ZrAl2SrO6 (P4/mmm, no. 123) by SevenNet-l3i5 (machine-learned potential) → compression modulus 188 GPa
Ge2PBr, 2D sheet, -2.4% biaxial strain in its plane by hybrid DFT (HSE06) → E_vac − E_VBM 5.68 eV
InTe (Fm-3m), -3% uniaxial strain along [001] by DFT-PBE → computed energy gap 0.00 eV [measured: unstrained InTe (tetragonal TlSe-type, I4/mcm): band gap 0.4 eV (77 K, scanning tunnelling spectroscopy)]
BaGeMoO6 (P312, no. 149) by rVV10 → E_f -2.29 eV/atom
Cs2Ge2Cl3Br3 (Cm, no. 8), at 0.5 GPa by DFT-PBE → volume 34.1 Å³ per atom
GeSi6C7 (I-4m2, no. 119), -3% biaxial strain in the (100) plane, other dimensions held by DFT-PBE → computed energy gap 1.04 eV
NiCoFe2B4 (Pm, no. 6), +3.6% shear strain between [100] and [010] by PET-OMat-S (machine-learned potential) → strain energy E_s 6.020 meV per atom, shear stress σ_s 6.724 GPa
ordered Si0.625Ge0.375 (P-43m, no. 215) by DFT (r2SCAN) → lowest optical-branch frequency at the BZ center (negative for an imaginary mode) 111.3 cm-1
GaGe (F-43m, no. 216), on the lattice of SnGe by DFT-PBE (remark: without LO-TO splitting) → highest phonon wavenumber at q = 0 (without LO–TO splitting) 127 cm-1
Al2WTi (I4/mmm, no. 139) by EAM (force field) → Voigt–Reuss–Hill shear modulus 24.45 GPa, Young's modulus (Voigt–Reuss–Hill average) 68.44 GPa, C11 139.6 GPa, C12 130.8 GPa, C13 92.36 GPa, C33 128.9 GPa
Nb2CN (R-3m), -0.5% biaxial strain in the (10-10) plane by SevenNet-0 (machine-learned potential) → strain energy E_s 0.690 meV per atom, ⟨σ_∥⟩ (tension positive) -2.007 GPa
SnCuO2 (P4mm, no. 99) by PBE+D3(BJ) → density ρ 5.909 g cm⁻³, average nearest-neighbor distance 2.035 Å, lattice parameter along the a axis 3.858 Å, cell parameter along the c axis 4.044 Å, average distance from the Cu site to its 4 nearest neighbors 1.960 Å
α-quartz silicon(IV) oxide (P3_221, no. 154) by rigid-ion Morse (force field) (remark: without LO-TO splitting) → highest phonon wavenumber at q = 0 (without LO–TO splitting) 1052 cm-1 [measured: highest zone-centre phonon 1157 cm⁻¹ (1.5 K, infrared reflectivity fit)]
VInSe4 (Pmn2_1, no. 31), +0.8% biaxial strain in the (001) plane by PBE+D3(BJ) → computed energy gap 0.00 eV
W3VCN3 (P3m1, no. 156) by PET-MAD-S 1.6 (machine-learned potential) → Voigt–Reuss–Hill shear modulus 163.0 GPa, Young's modulus (Voigt–Reuss–Hill average) 417.0 GPa, C11 528.0 GPa, C12 180.8 GPa, C13 188.2 GPa, C33 681.4 GPa
NbCuKN2 (P-4m2, no. 115) by PW91 → mean density of states in a window of roughly ±0.2 eV centred on E_F 0.529 states/eV per atom
YSc2InN4 (R-3m), -2.4% uniaxial strain along [0001] by hybrid DFT (HSE06) → computed lowest direct band-gap energy E_dir 2.753 eV
ordered InTe0.5Se0.5 (R3m, no. 160) by mBJ → computed energy gap 0.74 eV
rock-salt ZrN (Fm-3m) by DFT-PBE → E_f -1.76 eV/atom [measured: formation enthalpy -87 kcal/mol (298 K)]
CuAu-I Ga0.5Al0.5As, +2% biaxial strain in the (001) plane, other dimensions held by GW (G0W0@PBE) → computed lowest direct band-gap energy E_dir 1.210 eV
GeBi2Te4 (R-3m) by r²SCAN+rVV10 → average electron effective mass 0.15 m₀
Y2Tl2S3O (Pm, no. 6) by PBE0@PBE → computed energy gap 2.69 eV
gallium monoarsenide, -0.75% biaxial strain in the (110) plane by bond-order (force field) (remark: without LO-TO splitting) → highest phonon wavenumber at q = 0 (without LO–TO splitting) 309 cm-1 [measured: unstrained GaAs (F-43m): highest zone-centre phonon 269.1 cm⁻¹ (polycrystal, 295 K, micro-Raman)]
WSSe (P-3m1, no. 164) by PBE+rVV10L → volume 19.6 Å³ per atom
titanium(IV) oxide (P3_221, no. 154), +1.6% biaxial strain in the (0001) plane, other dimensions held by PET-OMAD-S (machine-learned potential) (remark: without LO-TO splitting) → highest phonon wavenumber at q = 0 (without LO–TO splitting) 935 cm-1 [measured: unstrained TiO2 (rutile, P42/mnm): highest zone-centre phonon 826 cm⁻¹ (B2g, highest Raman-active mode)]
ordered Hg0.5Cd0.5Te (R3m, no. 160) by DFT-PBE → volume 36.3 Å³ per atom
L12-ordered PtFe3 by DFT (r2SCAN) → total magnetic moment per atom 2.32 μB per atom [measured: saturation moment per atom 2.24 μB (Cu3Au type, 0 K, ordered state)]
Hf4ZrC4O (R3m) by MACE-MPA-0 (machine-learned potential) → E_f -1.38 eV/atom
ordered KCl0.75Br0.25 (Pmmm, no. 47), -2.4% biaxial strain in the (010) plane by HSE06@PBE → computed lowest direct band-gap energy E_dir 6.030 eV
molybdenum(IV) selenide, 2D sheet, +1% biaxial strain in its plane by DFT-PBEsol → strain energy E_s 2.423 meV per atom, mean in-plane 2D stress (positive = tensile) 1.387 N/m
W3MoO12 (Pmm2), +3% uniaxial strain along [010] by DFT-PBEsol → maximum distance from O to its first-shell neighbors 1.906 Å, strain averaged over the two transverse directions -1.091 %
ordered Mg0.5Zn0.5Se (Cm, no. 8), +2.4% uniaxial strain along [001], other dimensions held by HSE06@PBE → computed energy gap 2.70 eV